First-principles data

compound; space group; system; functional; remark; result; expt.
orthorhombic perovskite ScAlO3; -; V_O⁰, O-rich regime; r²SCAN; -; ΔE_f 6.9 eV; -
Hf3FeN; Cmcm; (130) surface; r²SCAN; on (130), nearest to Hf; "energy barrier for H2O dissociation from the molecularly adsorbed state (r²SCAN) 0.16 eV; transition-state energy E_TS for dissociative adsorption of H2O (r²SCAN) -0.696 eV"; -
Ag2CuSbTe4; I-42m; compare: mixture; PBEsol against the same mixture relaxed again; -; formation energy with respect to competing phases (PBEsol) 89 meV per atom; -
magnesium nickel phosphide Mg2Ni3P; R-3m; (02-21) face, spin-restricted; r2SCAN+rVV10; -; workfunction 4.3 eV; -
tantalum tungsten boride TaWB; Cmcm; -; r²SCAN; -; "mass density 16.25 g cm⁻³; formation energy ΔE_cp relative to the most competing phases 21 meV per atom; crystal binding energy relative to isolated atoms 7.94 eV per atom; density of states at the Fermi level 0.29 per eV per atom"; -
Mo-Ga compound MoGa2; Fddd; (100) face; r²SCAN; -; surface formation energy 1.6 J/m²; -
terbium tantalum carbide Tb2Ta2C3; C2/m; (001) face; RPBE; -; ΔE_N (RPBE) -2.12 eV; -
HfW; Cmmm; -; r²SCAN; -; "mass density 16.55 g cm⁻³; formation energy ΔE_cp relative to the most competing phases 344 meV per atom; crystal binding energy relative to isolated atoms 6.95 eV per atom; density of states at the Fermi level 1.13 per eV per atom"; -
neodymium telluride NdTe; Fm-3m; (100) face; GGA-PBEsol; -; workfunction 3.1 eV; -
barium tantalum oxide Ba3Ta2O7; I4/mmm; (001) face; r2SCAN+rVV10; -; workfunction 2.6 eV; -
Ba-Mg-Sn compound Ba2MgSn6; P-3m1; (20-21) face; RPBE; on (20−21), N next to Ba, H to Ba and Sn; "E_a(NH3(g) dissociative adsorption, RPBE) 1.10 eV; RPBE activation energy for NH3* dissociation 1.58 eV; NH3 dissociation TS energy (RPBE) 1.095 eV; RPBE energy of NH3 fragments coadsorbed on neighboring sites 0.43 eV"; -
YPS; Pnma; (001) surface, slab: large; r²SCAN; -; E_ads of NH3 (r2SCAN) -1.02 eV; -
Sc-Mn-Ga compound ScMn2Ga5; I4/mmm; (114) face; r²SCAN; on (114), O next to Sc, H to Ga and Sc; "energy barrier for H2O dissociation from the molecularly adsorbed state (r²SCAN) 0.73 eV; transition-state energy E_TS for dissociative adsorption of H2O (r²SCAN) -0.121 eV"; -
lanthanum molybdenum oxide La2MoO6; I-42m; -; HSE; -; theoretical E_g^dir 5.15 eV; band gap = 3.65 eV (powder, absorption edge from reflection spectrum)
In5Bi2Sb; I4/mcm; no spin; r2SCAN+rVV10; -; "mass density 8.33 g cm⁻³; crystal binding energy relative to isolated atoms 2.60 eV per atom; density of states at the Fermi level 0.502 per eV per atom"; -
Ge7CF32; I-43m; -; r²SCAN; -; net magnetization 0.0 μB per atom; -
Mo3MnB4; Pmm2; -; r²SCAN; -; incompressibility 290 GPa; -
Zr-Ti-Sn compound ZrTi6Sn4; R-3m; -; r2SCAN+rVV10; the magnetic order is undecided; net magnetization 0.0 μB per atom; -
RbCuPdSe5; P21/m; neutral Cu vacancy; r²SCAN; -; change in net magnetic moment per vacancy 0.00 μB; -
potassium barium niobium oxide K2BaNb2O7; I4/mmm; -; HSE; -; theoretical E_g^dir 3.24 eV; -
Zn15Sn16CSb32; P-4; -; HSEsol; -; "mass density 5.76 g cm⁻³; formation energy ΔE_cp relative to the most competing phases 72 meV per atom"; -
silver hafnium zirconium oxide AgHf14ZrO32; P1; (001) face; r²SCAN; -; surface formation energy 1.5 J/m²; -
strontium hafnium sulfide Sr2HfS4; Pbca; (001) face; r2SCAN+rVV10; -; "semi-local DFT ionization potential (IP) 4.83 eV; electron affinity (semilocal DFT) 2.98 eV"; -
LiIn3As2S2; P-4m2; -; G0W0 with spin-orbit coupling; -; theoretical band-gap energy 1.2 eV; -
CdAlAsSe; Pca21; -; a search for surface states (r2SCAN); -; "theoretical energy range of the band gap covered by surface states 0.00 eV; theoretical extension of filled surface states into the gap from the valence band edge 0.00 eV; theoretical extent of unoccupied surface states into the band gap 0.00 eV"; -
Mn-Co-Ga compound MnCoGa; P4/nmm; -; r²SCAN; -; incompressibility 131 GPa; -
SrCoOSe; P63mc; -; r2SCAN+rVV10; -; incompressibility 67 GPa; -
Ta3Te2; I4/mmm; -; rev-vdW-DF2; -; "mass density 11.86 g cm⁻³; formation energy ΔE_cp relative to the most competing phases 4 meV per atom; density of states at the Fermi level 0.50 per eV per atom"; -
Zr-Cu-Pb compound Zr5CuPb3; P63/mcm; -; r²SCAN; -; net magnetization 0.0 μB per atom; -
Cr5(PO4)4; P-1; -; r2SCAN+U+rVV10; -; theoretical band-gap energy 1.3 eV; -
Ag6SbF12; R-3; -; HSE; -; theoretical band-gap energy 0.0 eV; -
La2GeSe; P4/mmm; -; r2SCAN+rVV10; -; atomic volume 29 A^3/atom; -